Computed values

crystal; symmetry; case; method; remark; calculated energy band gap [eV]; observed
Na2TlPTe4; I-42m; -; GGA-PBEsol; doubtful: it relaxed to a cell whose proportions differ from the given one's by over 8%; 0.43; -
C14H16Cu2N8S4; P-1; at 2 GPa; HSE06+D3(BJ); doubtful: the cell isn't fully relaxed; 2.10; -
Hf3Zr3PtSb2; P-62m; -1% biaxial strain in the (11-20) plane; r²SCAN; -; 0.00; -
intermetallic BaAg4Sn; F-43m; -; HLE16; -; 0.00; -
BaS; P63/mmc; +4.5% shear strain between [0001] and [11-20]; AM05; -; 1.96; unstrained BaS (phase not stated): band gap = 3.81 eV (2 K, indirect, X-Γ)
SrCaIrRh3; R3m; +1% biaxial strain in the (11-20) plane; PBEsol+DMFT; -; 0.00; -
intermetallic FeCo3Ni; P2_1/m; -; r2SCAN+rVV10; -; 0.00; -
cesium sodium telluride (Cs3NaTe4); Immm; +1.6% uniaxial strain along [001]; B1WC; -; 1.19; -
YGaN2; C2/m; -; HSE; -; 2.62; -
vanadium chromium germanide (V3Cr3Ge2); R32; -; TPSS; -; 0.00; -
C18H16N4O2; P-1; -; r2SCAN+D3(BJ); -; 1.66; -
CaSiF6; R-3; -; GLLB-SC; -; 13.90; -
As4Te2S; R-3m; -; r2SCAN+D3(BJ); -; 0.00; -
Hf3Se2Te4; P-3m1; -; HSE06+D3(BJ); -; 0.00; -
MgZn2O3; I-4m2; +2% biaxial strain in the (110) plane; GW (G0W0 from PBEsol); -; 2.86; MgZn2O3 (alloy, P63mc): band gap = 3.99 eV (film, optical transmission)
KSbBr4; C2/m; -; PBEsol+D3; -; 1.40; -